Q: What does PBEsol give for Y4Sb3Te [Pmmm]?
A: The net magnetic moment is 0.00 μB/atom.

Task: estimate the r2SCAN result for HfAsTe [Immm].
Answer: volume 22.5 Å³/atom

Task: estimate the HSE06 result for kesterite copper zinc tin selenide.
Answer: volume 23.5 Å³/atom
In experiments on Cu2ZnSnSe4 (I-42m), the volume is 22.93 Å³/atom (diffraction).

Task: estimate the Boltzmann equation in r2SCAN+U result for Mn5Cr4O12 [P-1] (remark: without scattering by spins).
Answer: ratio of the best direction's lattice thermal conductivity to the worst's at 300 K by the Boltzmann equation in r2SCAN+U 1.14, lattice thermal conductivity in its worst direction at 300 K by the Boltzmann equation in r2SCAN+U 14.36 W/(m K) and mean lattice thermal conductivity in r2SCAN+U at 300 K 15.4 W/(m K)

Task: estimate the r2SCAN result for Hf7SiO16 [P1].
Answer: formation energy -3.62 eV/atom

Q: What does DD-r2SCANH with spin-orbit coupling give for Zn2HgMgS4 [I-42m]?
A: The calculated band gap is 3.21 eV.

Q: What does r2SCAN give for RuNb4(20-1) surface [C2/m]?
A: The surface energy is 2.63 J/m2.

Task: estimate the r2SCAN result for InCuSiTe4 [I-4].
Answer: lattice thermal conductivity in its best direction at 300 K by the Boltzmann equation in r2SCAN 5.30 W/(m K)

Task: estimate the phonons alone in PBEsol, at 300 K result for AuCu3-type In3Y [Pm-3m].
Answer: mean free path of electrons at 300 K 9.6 nm

Task: estimate the an optimally tuned hybrid (PBE-based, with a spin-orbit correction) result for Hf3Ba4O10 [I4/mmm].
Answer: calculated excess of the least direct gap over the band gap, by the optimally tuned hybrid 0.04 eV

Q: What does r2SCAN give for YAsP4 [P21/m]?
A: The density is 3.77 g/cm³, the energy above competing phases is 15 meV/atom and the cohesive energy is 4.05 eV/atom.

Q: What does r2SCAN, from the Fermi surface give for Ta2InSe4 [Imm2]?
A: The mean plasma frequency is 2.15 eV.

Task: estimate the derived from AMSET without the carriers' screening of phonons (r2SCAN's bands fitted to HSE06's, with spin-orbit coupling), and from the phonons' Boltzmann equation (r2SCAN) result for CsPN2 [C2/c].
Answer: peak figure of merit with holes at 600 K for the lattice scaled from 300 K 0.0196

Q: What does r2SCAN give for KBa4Sb3O [I4/mcm]?
A: The volume is 36.8 Å³/atom.

Task: estimate the HSE06 result for TlCuTiSe3 [P21/m].
Answer: formation energy -0.86 eV/atom

Q: What does r2SCAN give for TiMo3 [Immm]?
A: The mean ε2 of the transitions between bands from 800 to 2500 nm is 55.4, the mean absorption of a small sphere in water from 700 to 1350 nm is 3.2 μm² per μm³ and the mean absorption of a small sphere in water from 400 to 700 nm is 10.0 μm² per μm³.

Q: What does r2SCAN give for Ga3Fe2Mn [P4/mmm]?
A: The density is 7.70 g/cm³, the cohesive energy is 3.59 eV/atom and the states at Fermi level is 0.336 per eV per atom.

Task: estimate the r2SCAN result for TiScN2 [I41/amd] (spin-orbit: if heavy).
Answer: phonon-limited resistivity at 300 K along the best direction in r2SCAN, with any correction for spin-orbit coupling 21.22 μΩ cm, ratio of the highest to the lowest resistivity by direction in r2SCAN, with any correction for spin-orbit coupling 1.30, phonon-limited resistivity at 77 K by Ziman's formula in r2SCAN, with any correction for spin-orbit coupling 1.56 μΩ cm, rise of the phonon-limited resistivity with temperature at 300 K 0.453 % per K, Drude lifetime of the electrons at 300 K in r2SCAN, with any correction for spin-orbit coupling 7.1 fs and plasma energy in r2SCAN, with any correction for spin-orbit coupling 5.48 eV

Task: estimate the r2SCAN+rVV10 result for Sn5SbTe4(10-14) surface [R-3m].
Answer: work function 4.44 eV

Q: What does r2SCAN+U give for paramelaconite (Cu4O3) (remark: without scattering by spins)?
A: The lattice thermal conductivity along a at 300 K by the Boltzmann equation in r2SCAN+U is 16.98 W/(m K), the lattice thermal conductivity along b at 300 K by the Boltzmann equation in r2SCAN+U is 16.98 W/(m K), the lattice thermal conductivity along c at 300 K by the Boltzmann equation in r2SCAN+U is 12.51 W/(m K), the lattice thermal conductivity in its best direction at 300 K by the Boltzmann equation in r2SCAN+U is 16.98 W/(m K) and the mean lattice thermal conductivity with one isotope of each element at 300 K by the Boltzmann equation in r2SCAN+U is 15.98 W/(m K).

Task: estimate the r2SCAN result for Fe5Sn [P-3m1].
Answer: bulk modulus 148 GPa

Q: What does r2SCAN give for Ti3Re [Immm]?
A: The formation energy is -0.27 eV/atom.

Task: estimate the r2SCAN+U, with HSE06's ε∞ result for double perovskite barium nickel tungstate.
Answer: highest vibration at Γ, with the longitudinal shift 814 cm⁻¹

Q: What does perturbation theory (r2SCAN) give for Sc2GeTe4 [C2/m] (temperature: 600, bands: hse06, carriers: holes, doping: 19)?
A: The electronic permittivity, as AMSET was given it is 15.2.